DFT results

With r2SCAN meta-GGA, we obtain for Ba$_2$SrSnO (space group P4/mmm, #123) (remark: without LO-TO splitting) a top optical phonon of 209 cm⁻¹.
With HISS, we obtain for cassiterite (tin(IV) oxide) (+1.2% shear strain between [001] and [110]) (remark: without LO-TO splitting) a top optical phonon of 815 cm⁻¹. When unstrained SnO2 (rutile, P42/mnm) is measured, the highest zone-centre phonon is 776 cm⁻¹ (B2g Raman).
Calculations on Sr$_2$Au$_2$ZnSi$_5$ (space group Amm2, #38) with r2SCAN meta-GGA (remark: without LO-TO splitting) yield a top optical phonon of 351 cm⁻¹.
With HSE06 hybrid DFT, we obtain for ordered Sr$_{0.5}$Ca$_{1.5}$GeO$_4$ (space group Pm, #6) (on the lattice of SrCa3Sn2O8) (remark: without LO-TO splitting) a top optical phonon of 649 cm⁻¹.
Calculations on Pb$_2$SbBr (space group R$\bar{3}$m, #166) with r2SCAN meta-GGA (remark: without LO-TO splitting) yield a top optical phonon of 116 cm⁻¹.
Calculations on La2SeF2Cl2 (space group R-3m) (+2.4% uniaxial strain along [1-100], other dimensions held) with r²SCAN+D3(BJ) (remark: without LO-TO splitting) yield a top optical phonon of 307 cm⁻¹.
Calculations on Sr$_2$SnPbSi (space group Pm, #6) (-1.2% biaxial strain in the (010) plane) with HSE06 hybrid DFT (remark: without LO-TO splitting) yield a top optical phonon of 296 cm⁻¹.
Calculations on LaCoP (space group I4$_1$md, #109) (-0.8% biaxial strain in the (001) plane) with DFT (PBEsol) (remark: without LO-TO splitting) yield a top optical phonon of 331 cm⁻¹.
Calculations on NbPd$_2$ (space group Immm, #71) (at 6 GPa) with PET-OMat-S (machine-learned potential) (remark: without LO-TO splitting) yield a top optical phonon of 199 cm⁻¹.
With r2SCAN meta-GGA, we obtain for BiCuO2 (space group P63/mmc) (on the lattice of YCuO2) (remark: without LO-TO splitting) a top optical phonon of 797 cm⁻¹.
With DFT (PBEsol), we obtain for V2PdGa (space group P4/mmm) (remark: without LO-TO splitting) a top optical phonon of 280 cm⁻¹.
With DFT (PBEsol), we obtain for MgZn$_5$S$_3$Se$_3$ (space group P3m1, #156) (+2.4% biaxial strain in the (0001) plane) (remark: without LO-TO splitting) a top optical phonon of 345 cm⁻¹.
Calculations on TiV$_2$MoS$_6$ (space group R3, #146) with DFT (PBEsol) (remark: without LO-TO splitting) yield a top optical phonon of 435 cm⁻¹.
Calculations on CdSn$_2$O$_5$ (space group Cmcm, #63) with SevenNet-l3i5 (machine-learned potential) (remark: without LO-TO splitting) yield a top optical phonon of 695 cm⁻¹.
With MEAM (force field), we obtain for B2 PdCu (remark: without LO-TO splitting) a top optical phonon of 176 cm⁻¹.
Calculations on LuSeF (space group P4/nmm, #129) with DFT (PBEsol) (remark: without LO-TO splitting) yield a top optical phonon of 313 cm⁻¹.
Calculations on K$_2$ScInI$_4$Br$_2$ (space group P$\bar{1}$, #2) (on the lattice of Rb2ScInI4Br2) with DFT (PBEsol) (remark: without LO-TO splitting) yield a top optical phonon of 236 cm⁻¹.
With SevenNet-l3i5 (machine-learned potential), we obtain for PtIn$_2$ (space group Fm$\bar{3}$m, #225) (remark: without LO-TO splitting) a top optical phonon of 119 cm⁻¹.
Calculations on ordered Cd$_{0.25}$Zn$_{0.75}$S$_{0.75}$Se$_{0.25}$ (space group R3m, #160) with r2SCAN meta-GGA (remark: without LO-TO splitting) yield a top optical phonon of 310 cm⁻¹.
Calculations on RbNaBr2 (space group R-3m) with r2SCAN meta-GGA (remark: without LO-TO splitting) yield a top optical phonon of 154 cm⁻¹.
With rVV10, we obtain for FeC$_2$N$_2$S$_2$ (space group C2/m, #12) (+1.5% uniaxial strain along [100], other dimensions held) (remark: not the ground state; without LO-TO splitting) a top optical phonon of 2045 cm⁻¹.
Calculations on YSi$_2$Ge$_2$ (space group P$\bar{3}$m1, #164) with DFT (PBEsol) (remark: without LO-TO splitting) yield a top optical phonon of 302 cm⁻¹.
Calculations on ordered In$_{0.5}$Ga$_{0.5}$YN$_2$ (space group R3m, #160) (+3.6% uniaxial strain along [11-20]) with r2SCAN meta-GGA (remark: without LO-TO splitting) yield a top optical phonon of 657 cm⁻¹.
Calculations on Heusler Co$_2$MnGa (space group Fm$\bar{3}$m, #225) (+2% biaxial strain in the (111) plane, other dimensions held) with r2SCAN meta-GGA (remark: without LO-TO splitting) yield a top optical phonon of 272 cm⁻¹. In experiments on Co2MnGa (Fm-3m), the highest zone-centre phonon is 260 cm⁻¹ (film, room-temperature infrared reflectance and transmittance).
Calculations on barium monosulfide (space group R3m, #160) with r2SCAN meta-GGA (remark: without LO-TO splitting) yield a top optical phonon of 243 cm⁻¹. In the lab, BaS (Fm-3m) shows a highest zone-centre phonon of 150 cm⁻¹ (infrared reflection TO mode).
Calculations on roquesite (copper indium disulfide) (-3% biaxial strain in the (100) plane, other dimensions held) with r2SCAN meta-GGA (remark: without LO-TO splitting) yield a top optical phonon of 351 cm⁻¹. In experiments on unstrained CuInS2 (I-42d), the highest zone-centre phonon is 328 cm⁻¹ (infrared spectroscopy).
Calculations on CoNi$_2$Ga$_3$ (space group P4/mmm, #123) (at 4 GPa) with r2SCAN meta-GGA (remark: without LO-TO splitting) yield a top optical phonon of 249 cm⁻¹.
Calculations on InSnO$_2$ (space group R$\bar{3}$m, #166) with DFT (PBEsol) (remark: without LO-TO splitting) yield a top optical phonon of 529 cm⁻¹.
Calculations on ordered Ga$_{0.75}$Al$_{0.25}$As$_{0.5}$Sb$_{0.5}$ (space group P3m1, #156) (-3% biaxial strain in the (11-20) plane, other dimensions held) with PET-MAD-S 1.6 (machine-learned potential) (remark: without LO-TO splitting) yield a top optical phonon of 393 cm⁻¹.
Calculations on SrPdO$_3$ (space group C2/m, #12) (+2% biaxial strain in the (010) plane, other dimensions held) with r2SCAN meta-GGA (remark: without LO-TO splitting) yield a top optical phonon of 603 cm⁻¹.
With PET-OMat-S+D3(BJ) (machine-learned potential), we obtain for MoSiGe (space group P3$_2$12, #153) (at 9 GPa) (remark: without LO-TO splitting) a top optical phonon of 392 cm⁻¹.
Calculations on NaCsTe (space group F-43m) with DFT (PBEsol) (remark: without LO-TO splitting) yield a top optical phonon of 94 cm⁻¹.